Computed values

The (11-20) surface of KO3Br (R3m) (11.8 Å film) was studied in WC, where its ionization energy equals 6.52 eV.

ordered Cd0.25Zn0.75S0.5Se0.5 (11-20) (P3m1, no. 156) (6.0-Å-thick slab) was studied in PBE, where its ionization energy equals 5.93 eV.

Within PBE, ordered Na1.5Li1.5Bi (11-20) (P-6m2, no. 187) (5.2-Å-thick slab) is found to have an ionization energy of 3.06 eV.

Within r2SCAN+D3(BJ), a sheet of skippenite (Bi2Se2Te) (R-3m) (3 layers) is found to have an ionization energy of 5.79 eV.

ordered In0.5Al0.5P0.5As0.5 (11-20) (P3m1, no. 156) (6.1-Å-thick slab) was studied in PBE+D3(BJ), where its ionization energy equals 5.45 eV.

An isolated sheet of O4PSb (P21/m, no. 11) (1L nanosheet) was studied in PBE+D4, where its ionization energy equals 6.62 eV.

Experiment gives O2Ti (P42/mnm) an ionisation energy of 7.36 eV (single crystal, (001) face, photoelectron spectroscopy). Within LDA, bronze-phase O2Ti (001) (12.5-Å-thick slab) is found to have an ionization energy of 7.27 eV.

Within HSE06+D3(BJ), the (001) surface of monoclinic HfO2 (P21/c) (10.6 Å film) is found to have an ionization energy of 8.21 eV.

AlNbO4 (010) (Pbcn, no. 60) (5.6-Å-thick slab) was studied in PBEsol, where its ionization energy equals 7.45 eV.

In experiments on Li3Bi (Fm-3m), the ionisation energy is 3.6 eV (photoemissive threshold). Within PBE+D3(BJ), the (0001) surface of Li3Bi (P63/mmc) (4.3 Å film) is found to have an ionization energy of 2.68 eV.

Within LDA, an isolated sheet of ordered GaSe0.5S0.5 (P3m1, no. 156) (2 layers thick) (remark: doubtful) is found to have an ionization energy of 6.06 eV.

Within LDA, ordered GeS0.2Te0.8 (010) (Cm, no. 8) (6.2-Å-thick slab) is found to have an ionization energy of 5.19 eV.